First-principles data

r2SCAN gives BaSr2RuO6 in #4 a largest atomic moment of 1.05 μB, a magnetisation of 0.00 T and a lead of parallel spins over the best other order of -3 meV per magnetic atom. r2SCAN gives GaIrO4 in I41md a largest atomic moment of 0.52 μB, a magnetisation of 0.00 T, a size of the spin polarisation at Fermi level of 0.0 % and a lead of parallel spins over the best other order of -19 meV per magnetic atom. r2SCAN predicts that Cd2Mn3O8 in #12 has a largest atomic moment of 2.54 μB, a magnetisation of 0.00 T and a lead of parallel spins over the best other order of -2 meV per magnetic atom. r2SCAN+U gives CoSnF4 in #15 a largest atomic moment of 2.63 μB, a magnetisation of 0.00 T and a lead of parallel spins over the best other order of -14.5 meV per magnetic atom. r2SCAN predicts that Cr3Ti3O8 in #166 has a largest atomic moment of 3.15 μB, a magnetisation of 0.60 T, a size of the spin polarisation at Fermi level of 100 % and a lead of parallel spins over the best other order of -24 meV per magnetic atom. r2SCAN+U predicts that FeO(OH) in #9 has a largest atomic moment of 3.67 μB, a magnetisation of 0.00 T and a lead of parallel spins over the best other order of -288 meV per magnetic atom. In experiments on FeO(OH) (Pnma), the ordered moment is 3.64 μB (for Fe, at 65 K, by neutron diffraction, on a powder). In experiments on FeO(OH) (α, goethite, Pnma), the saturation magnetisation is 0.0025 T (298 K, approximate, weak ferromagnetism of antiferromagnet). r2SCAN predicts that Ni2Sc9Te8 in #164 has a largest atomic moment of 0.27 μB, a magnetisation of 0.01 T, a size of the spin polarisation at Fermi level of 16 % and a lead of parallel spins over the best other order of 0.0 meV per magnetic atom. r2SCAN gives Fe2VO4 in #44 a largest atomic moment of 3.61 μB and a magnetisation of 0.32 T. Experiment gives Fe2VO4 (spinel, Fd-3m) a saturation moment per atom of 0.103 μB. r2SCAN+U gives AgVF7 in #11 a largest atomic moment of 0.47 μB, a magnetisation of 0.00 T and a lead of parallel spins over the best other order of -86 meV per magnetic atom. r2SCAN+U gives double perovskite Ca2CoReO6 a largest atomic moment of 2.57 μB, a magnetisation of 0.20 T and a lead of parallel spins over the best other order of 27 meV per magnetic atom. r2SCAN+U predicts that Fe2O(SO4)2(OH)·H2O in #1 has a largest atomic moment of 3.98 μB, a magnetisation of 0.00 T and a lead of parallel spins over the best other order of -9 meV per magnetic atom. r2SCAN predicts that Li3MgNi4O8 in #2 has a largest atomic moment of 1.56 μB, a magnetisation of 0.09 T and a lead of parallel spins over the best other order of -73 meV per magnetic atom. r2SCAN gives Fe3Co4Al in #123 a largest atomic moment of 3.07 μB, a magnetisation of 1.90 T, a size of the spin polarisation at Fermi level of 75 % and a lead of parallel spins over the best other order of 250 meV per magnetic atom. r2SCAN gives Co3Pt in #25 a largest atomic moment of 2.08 μB, a magnetisation of 1.46 T, a size of the spin polarisation at Fermi level of 60 % and a lead of parallel spins over the best other order of 101.4 meV per magnetic atom. In experiments on Co3Pt (hexagonal, P63/mmc), the saturation magnetisation is 1.382 T. r2SCAN+rVV10 gives CrH(NH2)2 in #15 a largest atomic moment of 2.10 μB, a magnetisation of 0.00 T and a lead of parallel spins over the best other order of -124 meV per magnetic atom. r2SCAN predicts that LiAgF3 in Im-3 has a largest atomic moment of 0.39 μB, a magnetisation of 0.11 T, a size of the spin polarisation at Fermi level of 100 % and a lead of parallel spins over the best other order of 0.0 meV per magnetic atom.